Computed values

At the r2SCAN meta-GGA level, tetragonal Ni₂CoGa (I4/mmm, No. 139) shows an E_form of -0.18 eV/atom. At the HSE06 hybrid DFT level, trigonal ZrO₂ (P3̄m1, No. 164) shows a theoretical direct gap Eg^dir of 6.05 eV and a theoretical Eg^SOC of 5.53 eV. As measured, ZrO2 (monoclinic, P21/c) has a smallest direct gap of 5.3 eV (electron energy loss spectroscopy). As measured, ZrO2 (phase not stated) has a band gap of 5.8 eV (gate oxide). At the r2SCAN+rVV10 level, monoclinic ordered In₀.₈₇₅Ga₀.₁₂₅S (Pm, No. 6) shows a hydrogenic acceptor level depth EA − EV of 35.8 meV, an effective acceptor Bohr radius aA of 13.4 angstrom, an ionisation energy of a hydrogen-like donor of 24.6 meV, an orbit radius of a donor electron in the hydrogenic model of 19.5 angstrom and a static relative permittivity εr screening a point charge of 14.8. According to r2SCANh, tetragonal ordered InAs₀.₂₅P₀.₇₅ (I4̄2m, No. 121) has a theoretical direct gap Eg^dir of 1.27 eV, a theoretical Eg^SOC of 1.22 eV, a density ρ of 4.97 g/cm3 and an E_hull (compound itself excluded from the hull) of 4 meV/atom. At the r2SCAN meta-GGA level, Ti2Mo2Ru (R-3m) shows a density ρ of 8.46 g/cm3, an E_hull (compound itself excluded from the hull) of 74 meV/atom, a cohesive energy Ec of 5.75 eV/atom and an electronic density of states at the Fermi level N(EF) of 0.54 per eV per atom. According to r2SCAN meta-GGA, Cr3Nb9S16 (C2/m) (remark: the magnetic order is undecided) has a maximum local magnetic moment of 3.41 Bohr magnetons, a net magnetization of 0.00 T and a lowest energy among non-FM spin configurations, referenced to FM of -29 meV per magnetic atom. According to r2SCAN+rVV10, AgPb3BiTe5 (Cm) has a density ρ of 8.14 g/cm3, an E_hull (compound itself excluded from the hull) of 38 meV/atom and a cohesive energy Ec of 3.09 eV/atom. According to r2SCAN+rVV10, Cs2LiScAs2 (P-4m2) has a cell volume per atom of 29.9 Å³/atom. At the r2SCAN meta-GGA level, monoclinic Mo₄N₅ (C2/m, No. 12) shows a density ρ of 8.23 g/cm3, a cohesive energy Ec of 5.69 eV/atom and an electronic density of states at the Fermi level N(EF) of 0.20 per eV per atom. According to r2SCAN meta-GGA, tetragonal ZrCrSi (P4/nmm, No. 129) has an E_form of -0.66 eV/atom. According to r2SCAN meta-GGA, Al3BN4 (Pmn21) has an E_form of -1.40 eV/atom. At the HSE06 hybrid DFT level, orthorhombic RbKMgSnS₄ (I222, No. 23) shows a theoretical Eg of 3.58 eV. According to r2SCAN meta-GGA, Ti2IrTl (I4/mmm) (remark: the magnetic order is undecided) has a maximum local magnetic moment of 0.62 Bohr magnetons, a net magnetization of 0.00 T, an absolute value of the spin polarization at EF of 0.00 % and a lowest energy among non-FM spin configurations, referenced to FM of -3 meV per magnetic atom. At the r2SCAN meta-GGA level, cubic PbLu₂S₄ (Fd3̄m, No. 227) shows an E_form of -1.81 eV/atom. At the r2SCAN meta-GGA level, tetragonal Sc₂GeS (P4/nmm, No. 129) shows a compression modulus of 87 GPa. At the a learned potential, on slabs that it relaxed and DFT didn't level, trigonal CsZr₂BTe₂ (P3̄m1, No. 164) shows an area-weighted surface energy of the Wulff shape (MLIP-relaxed slabs, no DFT relaxation) of 0.48 J/m2, a fractional contribution of the dominant facet family to the Wulff surface area, using MLFF-relaxed rather than DFT-relaxed slabs of 38 %, a Wulff shape flatness (MLIP-relaxed slabs, no DFT relaxation) of 1, a Wulff shape elongation (MLIP-relaxed slabs, no DFT relaxation) of 1.06 and an equilibrium morphology sphericity (slabs optimised by ML potential, not by DFT) of 0.91. At the r2SCAN meta-GGA level, trigonal Ra₂ZnTeO₆ (P3̄m1, No. 164) shows a density ρ of 8.45 g/cm3, an E_hull (compound itself excluded from the hull) of 9 meV/atom and a cohesive energy Ec of 4.50 eV/atom. At the r2SCAN meta-GGA level, tetragonal FeCoPt₂ (I4/mmm, No. 139) shows a modulus of rigidity (G) of 95 GPa and a Young's modulus (Y) of 250 GPa. According to r2SCAN meta-GGA, Cd3SiO5 (R3m) has a compression modulus of 133 GPa. According to r2SCAN+rVV10, monoclinic Rh₂SnAs (P2₁/m, No. 11) has a density ρ of 9.82 g/cm3, an E_hull (compound itself excluded from the hull) of 33 meV/atom, a cohesive energy Ec of 5.11 eV/atom and an electronic density of states at the Fermi level N(EF) of 0.18 per eV per atom. According to r2SCAN meta-GGA, the (0001) trigonal NaLi₂In₄Rh₅F₃₀ surface (P3̄, No. 147) has an ionization potential (IP) of 5.22 eV. According to DFT (PBEsol), the (111̄) monoclinic NiPt₃Si₄ surface (Pm, No. 6) (non-spin-polarized) has a surface energy of 1.53 J/m2. According to r2SCAN meta-GGA, monoclinic Hf₅TaPt₆In₄Sb₂ (C2, No. 5) has a density ρ of 12.84 g/cm3, an E_hull (compound itself excluded from the hull) of 32 meV/atom, a cohesive energy Ec of 5.83 eV/atom and an electronic density of states at the Fermi level N(EF) of 0.51 per eV per atom. At the r2SCAN meta-GGA level, Ti2Pd9Sb (P4/mmm) shows a compression modulus of 182 GPa. At the r2SCAN meta-GGA level, orthorhombic LuB (Cmcm, No. 63) shows a magnetic moment per atom of 0.00 μ_B/atom. According to r2SCAN meta-GGA, cubic Pt₄HgSn₇ (P4̄3m, No. 215) has a theoretical Eg of 0.00 eV. At the learned potential, on a structure that it relaxed and DFT didn't level, the (0001) trigonal NaC₆Sb₃ surface (P3̄m1, No. 164) (slab: large) shows an adsorption energy of OH predicted by a machine-learned interatomic potential on its own optimized structure, with no DFT optimization of 1.33 eV, an adsorption energy of OOH predicted by a machine-learned interatomic potential on its own optimized structure, with no DFT optimization of 4.76 eV and a ΔΔE_ads(OH − OOH) (relaxed and evaluated with the same ML potential, not DFT-relaxed) of -3.42 eV. At the r2SCAN+rVV10 level, monoclinic Sr₂₄RhSi₇O₈ (Pm, No. 6) shows a cell volume per atom of 25.2 Å³/atom. At the r2SCAN meta-GGA level, hexagonal CsBaPd₆Si₂ (P6/mmm, No. 191) shows an E_form of -0.44 eV/atom. According to r2SCAN meta-GGA, the (101̄4) rhombohedral VB₂ surface (R3̄m, No. 166) has a surface energy of 2.84 J/m2. At the r2SCAN+rVV10 level, tetragonal RaO₂ (I4/mmm, No. 139) shows a modulus of rigidity (G) of 38 GPa and a Young's modulus (Y) of 99 GPa. At the r2SCAN meta-GGA level, HfMoB4 (Immm) shows an E_form of -0.69 eV/atom.